Computed values

We ran r2SCAN on BaScSiF (P4/nmm, no. 129) (remark: doubtful) and found that its average electron effective mass is 2.42 mₑ.
When the Pd-In compound Pd4In3 (R-3, no. 148) is calculated with HSE06, the electronic DOS in a window of about ±0.4 eV centered on the Fermi energy is 0.290 states/eV per atom.
When full-Heusler ZrCo2Ga (Fm-3m, no. 225) (+2% biaxial strain in the (001) plane) is calculated with rMS-RPBEl, the atomic volume is 14.0 Å³ per atom.
We ran MACE-MPA-0 (machine-learned potential) on Na2SeO4 (Cmcm, no. 63) and found that its formation energy from the elements is -1.49 eV/atom. In experiments on Na2SeO4 (orthorhombic, Fddd), the formation enthalpy is -1080 kJ/mol (298 K).
When Ca2SiSe4 (P2_1/m, no. 11) is calculated with TM, the average electron effective mass is 0.60 mₑ.
We ran HSE06 on the Pd-Au-Cu-Sn compound Pd2AuCuSn4 (P312, no. 149) (remark: doubtful: it includes the strain energy of another functional's geometry) and found that its formation energy from the elements is -0.36 eV/atom.
We ran optB86b-vdW on MgZrCoIn (F-43m) (on the lattice of MgZrIrIn) and found that its longitudinal acoustic velocity (polycrystalline average) is 4.438 km s⁻¹, its shear sound speed (polycrystalline) is 2.290 km s⁻¹ and its Debye temperature from elastic constants is 291.7 K.
We ran LDA on AgHS (Pmc2_1, no. 26) and found that its calculated Eg is 1.17 eV.
When C15b Laves phase MgCu4Sn (-0.75% uniaxial strain along [001]) is calculated with MACE-MPA-0 (machine-learned potential), the atomic volume is 14.9 Å³ per atom.
When the lead hafnium oxide PbHfO3 (R3c, no. 161) is calculated with HSE06, the calculated Eg is 4.07 eV. In the lab, PbHfO3 (perovskite, Pbam) shows a band gap of 3.4 eV (optical measurement).
We ran PBEsol on InMnVF6 (P-31c) and found that its formation energy from the elements is -2.35 eV/atom.
We ran HSE06 on Pb2ScBiO6 (R-3) (+1.5% uniaxial strain along [0001]) and found that its average Poisson strain is -0.279 %.